Calculated properties

PBEsol predicts that SrZnOTe (P63mc, hexagonal) has an elastic tensor component C13 of 27.34 GPa, an elastic tensor component C33 of 70.94 GPa, an elastic tensor component C44 of 22.58 GPa, a Poisson's ratio νH in the Hill approximation of 0.288, an isotropic aggregate VP of 3.981 km/s and a transverse wave speed cT in a polycrystalline solid of 2.173 km/s.
PBEsol gives ordered Mg0.2Zn0.8O (C2/m, monoclinic) a theoretical minimum direct band gap of 1.693 eV. In experiments on Mg0.2Zn0.8O (alloy, Fm-3m), the smallest direct gap is 4.73 eV (film, abstract says band gap).
PBEsol gives rhombohedral SnTe a highest Γ-point phonon frequency of the simulation cell of 84.55 cm-1.
r2SCAN gives SbTaO4 (Pnc2, orthorhombic) a ΔEf of -2.30 eV atom⁻¹.
HSE06+D3(BJ) gives As2OSeS (P1, triclinic) (-0.8% biaxial strain in the (010) plane) a lowest q = 0 optical phonon frequency ν_opt (minus sign if imaginary) of 52.89 cm-1.
rigid-ion Morse (force field) gives CaGeO3 perovskite (Pnma) (-0.5% uniaxial strain along [001]) a total energy per atom referenced to zero strain of 0.254 meV/atom and an axial stress under uniaxial loading (tensile positive) of -1.577 GPa.
PET-OMAD-S (machine-learned potential) predicts that ordered VTa0.5Nb0.5C2 (Pmmm, orthorhombic) has a volume per atom of 10.0 A^3/atom.
PBEsol gives RbSc2Cl7 (Cmmm) a static dielectric constant ε0 of 13.5.
r2SCAN-L gives Zr2N2Te (P63/mmc, hexagonal) (at 5 GPa) a volume per atom of 16.2 A^3/atom.
PBEsol predicts that BaAg2Cl8 (I422, tetragonal) has a G_Hill of 2.41 GPa, a VRH-averaged elastic modulus E of 6.87 GPa, an elastic tensor component C11 of 22.57 GPa, an elastic tensor component C12 of 12.48 GPa and an elastic tensor component C13 of 11.04 GPa.
PET-OMat-S (machine-learned potential) predicts that Mn4Pd3Pt (P4/mmm) (remark: not the ground state; without LO-TO splitting) has a highest-frequency Γ mode without LO–TO splitting of 226 cm-1.
r2SCAN+D3(BJ) predicts that ordered Hf0.25Zr0.75I2 (R3m, rhombohedral) (remark: without LO-TO splitting) has a highest-frequency Γ mode without LO–TO splitting of 227 cm-1.
PBEsol gives K2CdGeSe4 (I-42m, tetragonal) a volume per atom of 26.7 A^3/atom.
PBEsol gives ordered In0.25Ga0.75Sb0.75As0.25 (Pm, monoclinic) a G_Hill of 28.62 GPa, a VRH-averaged elastic modulus E of 72.48 GPa, a highest Γ-point phonon frequency of the simulation cell of 243.2 cm-1, a mixing energy relative to InGa3Sb4 and InGa3As4 in the Pm structure of -2.963 meV/atom, a Poisson's ratio νH in the Hill approximation of 0.266 and a calculated Vickers hardness (empirical relation) of 4.322 GPa.
WC gives Ba2AlNbO6 (Fm-3m, cubic) a volume per atom of 12.6 A^3/atom.
MACE-MPA-0 (machine-learned potential) predicts that La2CoNiO6 (R-3) has a volume per atom of 11.9 A^3/atom.
BEEF-vdW predicts that Ba3SiO (Imma, orthorhombic) (at 6 GPa) has a volume per atom of 27.7 A^3/atom.
PBEsol gives ordered In0.6Ga0.2Al0.2P (Imm2, orthorhombic) (remark: doubtful) a ⟨ε∞⟩ of 10.49, an average lattice thermal conductivity at 300 K of 29.35 W/m-K, an average lattice thermal conductivity of the isotopically pure crystal at 300 K of 29.64 W/m-K and a mean long-wavelength refractive index of 3.239.
HSE06 predicts that KZnP (P63/mmc, hexagonal) has a theoretical E_gap of 1.71 eV.
vdW-DF-cx predicts that TaAgInSn (Pmmm, orthorhombic) has a ΔEf of 0.21 eV atom⁻¹.
SevenNet-0 (machine-learned potential) gives rock-salt BaO (Fm-3m) a volume per atom of 22.0 A^3/atom.
HSE06 gives MoNbV4 (F-43m, cubic) (remark: doubtful: it includes the strain energy of another functional's geometry) a ΔEf of -0.10 eV atom⁻¹.
r2SCAN gives ordered HgS0.4Se0.2Te0.4 (C2/m, monoclinic) (on the lattice of Sn5S2SeTe2) (remark: without LO-TO splitting) a highest-frequency Γ mode without LO–TO splitting of 211 cm-1.
rev-vdW-DF2 predicts that NbPd (Pmma, orthorhombic) has a volume per atom of 16.3 A^3/atom.